C22H10Cl4N2 in P-1 / r2SCAN+rVV10 / conduction-band effective mass 2.21 m_0
ZrNbTa2Ge2 (zirconium niobium tantalum germanide) in P4mm / PET-OMat-S (machine-learned potential) / polycrystalline shear modulus in the Voigt-Reuss-Hill approximation 44.81 GPa / Young's modulus (Voigt–Reuss–Hill average) 123.0 GPa / elastic modulus C11 203.8 GPa / elastic modulus C12 199.2 GPa / elastic modulus C13 80.90 GPa / elastic modulus C33 318.7 GPa
Sr2Pt4Si3 (strontium platinum silicide) in I-4m2, -3% biaxial strain in the (100) plane / DFT (r2SCAN) / mean density of states in a window of roughly ±0.2 eV centred on EF 0.559 states/eV per atom / elastic strain energy 19.10 meV per atom / half-trace of the in-plane stress tensor (compression negative) -5.382 GPa
intermetallic Ta6VFe in Fmmm / PBEsol+DMFT / maximum long-time d-shell magnetic moment in the paramagnetic phase 0.522 μB / highest instantaneous on-site magnetic moment of the d electrons 1.874 μB / quasiparticle mass renormalization 1.233
scheelite GdNbO4, +2.4% biaxial strain in the (001) plane, other dimensions held / DFT (PBEsol) / mean nearest-neighbor separation 1.966 Å / shortest Nb–X distance (X in the first shell) 1.879 Å / maximum distance from Nb to its first-shell neighbors 1.879 Å
intermetallic Ru4CoNi3 in Imm2 / DFT (PBEsol) / maximum distance from Ru to its first-shell neighbors 2.616 Å
intermetallic PtPd2Au in P4/mmm, +1% biaxial strain in the (001) plane / DFT-LDA / mean density of states in a window of roughly ±0.2 eV centred on EF 1.433 states/eV per atom / average Fermi velocity 2.826 10⁵ m/s / half-trace of the in-plane stress tensor (compression negative) 1.569 GPa
As1 S1 Sc4 Se1 Te1 in Imma, Imma order with 100% unlike pairs / AM05 / calculated band gap 0.00 eV
intermetallic RhAl2Cu2 in P4/m, -0.5% biaxial strain in the (001) plane / mBEEF (remark: doubtful: it relaxed to a cell whose proportions differ from the given one's by over 8%) / mean density of states in a window of roughly ±0.2 eV centred on EF 0.336 states/eV per atom / elastic strain energy 4.892 meV per atom / half-trace of the in-plane stress tensor (compression negative) -1.604 GPa
PtNi2Si6 (platinum nickel silicide) in I4/mmm / DFT (r2SCAN) / average volume per atom 14.0 Å^3/atom
InSnO3 (indium tin oxide) in P-31m, -0.8% biaxial strain in the (0001) plane / DFT (r2SCAN) / median optical transition energy E_med 6.704 eV / elastic strain energy 1.393 meV per atom / half-trace of the in-plane stress tensor (compression negative) -1.507 GPa
MoMnCu6 in P-6m2 / N12 (remark: not the ground state) / net magnetic moment μ 0.47 Bohr magnetons per atom
Mn2FePd6 in Fmmm, +4.5% shear strain between [100] and [010] / DFT (r2SCAN) (remark: not the ground state) / mean density of states in a window of roughly ±0.2 eV centred on EF 0.480 states/eV per atom / spin polarization P close to the Fermi level -47.61 % / highest spin magnetic moment among all atomic sites 4.002 μB
intermetallic ScAuNiGa in P63mc / WC / mean density of states in a window of roughly ±0.2 eV centred on EF 0.501 states/eV per atom
LuIn3C3 (lutetium indium carbide) in P63/mmc / DFT (PBEsol) / crystal density 8.417 g/cm³ / mean nearest-neighbor separation 2.289 Å / cell length a 3.674 Å / unit cell dimension c 18.75 Å / mean distance d_avg of the 6 nearest atoms from the Lu site 2.530 Å
BaGe3O4 in P-62c / DFT (PBEsol) / direction-averaged hole mass mh (harmonic mean) 0.777 m_0 / polycrystalline shear modulus in the Voigt-Reuss-Hill approximation 21.22 GPa / Young's modulus (Voigt–Reuss–Hill average) 54.84 GPa / elastic modulus C11 48.83 GPa / elastic modulus C12 36.42 GPa
ZnFeCr3AlSe8 in R3m / DFT (r2SCAN) (remark: not the ground state) / mean density of states in a window of roughly ±0.4 eV centred on EF 0.212 states/eV per atom / spin polarization P close to the Fermi level -83.53 % / highest spin magnetic moment among all atomic sites 3.383 μB
Bi1 In2 Ni6 Sb1 Sn4 in P1 / hybrid DFT (HSE06) (remark: doubtful: it includes the strain energy of another functional's geometry) / formation energy per atom -0.22 eV atom⁻¹
intermetallic TiTaRh5Pt in Pmm2 / PET-OMat-S (machine-learned potential) / average volume per atom 14.7 Å^3/atom
intermetallic Ni3Sn4 in C2/m, -2.4% uniaxial strain along [100] / r2SCAN+rVV10 (remark: doubtful: the average over energy may be far from the value at the Fermi level itself, and can even change the other way) / mean density of states in a window of roughly ±0.2 eV centred on EF 0.387 states/eV per atom
UFe4Si4 (uranium iron silicide) in I4/m, +1.2% biaxial strain in the (001) plane / DFT (r2SCAN) (remark: not the ground state) / net magnetic moment μ 1.16 Bohr magnetons per atom
MgZn3Se4 (magnesium zinc selenide) in P-43m / DFT (PBEsol) / formation energy per atom -0.79 eV atom⁻¹
Mo2P3 (molybdenum phosphide) in C2/m / hybrid DFT (HSE06) / mean density of states in a window of roughly ±0.2 eV centred on EF 0.211 states/eV per atom
VW3S4Te4 in P3m1 / r2SCAN+rVV10 / net magnetic moment μ 0.09 Bohr magnetons per atom
As4 Ge1 Mg1 Si1 Zn1 in I-4, +2.4% uniaxial strain along [110], other dimensions held / DFT (r2SCAN) / elastic strain energy 4.797 meV per atom / uniaxial stress (tension positive) 2.726 GPa
B1 Ga1 N1 P1 in C2/m / hybrid DFT (HSE06) / calculated lowest direct bandgap 2.770 eV / direction-averaged hole mass mh (harmonic mean) 0.494 m_0
intermetallic Cu4NiAl5 in P4/mmm / DFT (r2SCAN) / average volume per atom 12.6 Å^3/atom
Ge5 S5 Sn1 Te1 in P3m1 / BEEF-vdW / average volume per atom 26.2 Å^3/atom
intermetallic NbIr2 in C2/m / DFT (PBEsol) / elastic-constant Debye temperature TD 359.5 K
C6 F4 I2 in P21/c / PET-MAD-S 1.6+D3(BJ) (machine-learned potential) / average volume per atom 17.8 Å^3/atom [measured: volume = 17.39 Å³/atom (180 K, diffraction)]
Sc3InO (scandium indium oxide) in Pm-3m / WC / mean density of states in a window of roughly ±0.2 eV centred on EF 0.676 states/eV per atom
Al5 Sb3 Se3 in Pmm2 / RS-DDH / calculated lowest direct bandgap 1.476 eV